1. PtZnSi (space group Pnma): DFT (r2SCAN) atomic volume 16.2 Å3/atom
2. K₄AuBO₃ (space group P6̄m2): r2SCAN+rVV10 atomic volume 20.6 Å3/atom
3. LiMgCdIn (space group R-3m): DFT (r2SCAN) atomic volume 21.3 Å3/atom
4. (BrCl)₂(BrF₃) (space group Cm): r2SCAN+rVV10 atomic volume 23.4 Å3/atom
5. TlWO₃ (space group Pm3̄m): DFT (PBEsol) atomic volume 12.5 Å3/atom
6. Ba₃Pt₂Zn₂As₄ (space group P3̄m1): r2SCAN+rVV10 atomic volume 24.8 Å3/atom
7. ordered Ga₀.₅Al₀.₅Sb₀.₂₅As₀.₇₅ (space group Fmm2): r2SCAN+rVV10 atomic volume 24.1 Å3/atom
8. CaTh₂As₃ (space group Immm): DFT (r2SCAN) atomic volume 27.2 Å3/atom
9. Li₂MgTl (space group F4̄3m): DFT (r2SCAN) atomic volume 19.5 Å3/atom [observed: Li2MgTl (Fm-3m): volume 19.68 Å³/atom (diffraction)]
10. NdAlGe (space group I4₁md): DFT (r2SCAN) atomic volume 22.3 Å3/atom
11. Ca₂Ni₂H₃ (space group R3̄m): DFT (r2SCAN) atomic volume 12.0 Å3/atom
12. Pb(SCN)Cl (space group C2/m): DFT (r2SCAN) atomic volume 22.2 Å3/atom [observed: Pb(SCN)Cl (Pnma): volume 20.74 Å³/atom (293 K, diffraction)]